Calculated properties

## triclinic CH$_{2}$N$_{4}$ (P1, No. 1), external pressure of 2 GPa
rVV10 results
frequency of the lowest Γ-point optical mode (negative values denote imaginary frequencies): 141.7 cm^-1

## LaAl2GaN4 (Pmm2)
r2SCAN results
remark: without LO-TO splitting
highest Γ-point phonon frequency: 725 cm^-1

## Hg4SSeTe2 (R3m), using the Cd4SSeTe2 cell parameters
AM05 results
calculated band gap: 0.00 eV

## L12 Pt3Ag (Pm-3m), -1.6% uniaxial strain along [001]
LDA results
remark: doubtful
DOS within ~0.2 eV of E$_{F}$: 0.878 states/eV per atom

## ThSi2-type yttrium disilicide (I4$_{1}$/amd, No. 141), +0.5% (001) biaxial strain
PET-OMat-S (machine-learned potential) results
cell volume per atom: 19.3 Å3/atom
experiment: unstrained YSi2 (P6/mmm): volume = 17.71 Å³/atom (diffraction)

## trigonal Sn$_{7}$Ge$_{3}$Si$_{2}$ (P3m1, No. 156)
HSE12 results
calculated band gap: 0.00 eV

## α-Ga2O3 (R-3c), +3% uniaxial strain along [1-100]
HSE06 results
calculated E$_{g}$^dir: 4.639 eV
experiment: unstrained Ga2O3 (corundum, R-3c): smallest direct gap = 5.32 eV

## rhombohedral Ba$_{2}$Cd$_{3}$Ge (barium cadmium germanide) (R-3m, No. 166)
PBEsol results
D$_{calc}$: 7.007 g/cm3
average nearest-neighbor distance ⟨d$_{NN}$⟩: 3.182 Å
a-axis length: 5.977 Å
average distance from the Cd site to its 6 nearest neighbors: 3.039 Å

## rhombohedral intermetallic CoAl$_{4}$ (R-3m, No. 166)
r2SCAN results
D$_{calc}$: 3.841 g/cm3
average nearest-neighbor distance ⟨d$_{NN}$⟩: 2.583 Å
a-axis length: 2.784 Å
cell length c: 32.25 Å
average distance from the Co site to its 6 nearest neighbors: 2.450 Å

## Sr3MgO (Pm-3m)
vdW-DF results
bulk elastic modulus: 35 GPa

## Be6TeO5 (P31m)
r2SCAN results
remark: doubtful
directionally averaged hole effective mass (harmonic mean): 3.304 mₑ

## rhombohedral intermetallic La$_{2}$Rh (R-3m, No. 166), -2.4% (0001) biaxial strain, out-of-plane dimension fixed
HSE06 results
DOS within ~0.2 eV of E$_{F}$: 0.869 states/eV per atom
Fermi velocity averaged over the Fermi surface: 3.900 10⁵ m/s
strain energy: 10.82 meV atom⁻¹
average in-plane stress (tensile positive): -2.271 GPa

## rhombohedral Ca$_{2}$CuO$_{2}$I (R-3m, No. 166)
PBEsol results
ε(0): 8.9

## Pd2AuZn3 (P4/mmm), +1.5% biaxial strain in the (001) plane
r2SCAN results
frequency of the lowest Γ-point optical mode (negative values denote imaginary frequencies): 60.82 cm^-1

## tetragonal Ti$_{2}$Ge (titanium germanide) (I4/mmm, No. 139)
r2SCAN results
ρ$_{0λ}$ within the basal plane: 31.77 10⁻¹⁶ Ω m²
ρλ figure of merit for c-axis transport: 15.55 10⁻¹⁶ Ω m²

## monoclinic TiP$_{4}$ (titanium phosphide) (C2/m, No. 12), in the VP$_{4}$ lattice
r2SCAN results
intrinsic resistivity at 300 K: 22.5 μΩ cm

## rhombohedral AsAt$_{3}$ (R-3, No. 148), external pressure of 1.5 GPa
rVV10 results
remark: without LO-TO splitting
highest Γ-point phonon frequency: 167 cm^-1

## tetragonal KC$_{2}$S$_{2}$ (I4/mmm, No. 139)
r2SCAN+D3(BJ) results
cell volume per atom: 23.6 Å3/atom

## cubic intermetallic ZrMoZn$_{4}$ (F-43m, No. 216)
r2SCAN results
ΔH$_{f}$: -0.23 eV/atom

## Ti3Rh2Pt (P4/mmm)
SOGGA11 results
remark: without LO-TO splitting
highest Γ-point phonon frequency: 270 cm^-1

## cubic intermetallic PtNiAl$_{2}$ (Fm-3m, No. 225)
r2SCAN results
ΔH$_{f}$: -0.87 eV/atom

## triclinic MgCd$_{5}$S$_{4}$Te$_{2}$ (P1, No. 1)
LDA results
calculated band gap: 0.52 eV

## monoclinic magnesium metagermanate (MgGeO$_{3}$) (P2$_{1}$/m, No. 11), +1.2% (001) biaxial strain
HISS results
calculated E$_{g}$^dir: 6.347 eV
experiment: unstrained MgGeO3 (Pbca): optical gap = 5.68 eV (polycrystal, 295 K, diffuse reflectance)

## L12 Pt3Ti (Pm-3m)
sX-LDA results
remark: doubtful
DOS within ~0.2 eV of E$_{F}$: 0.168 states/eV per atom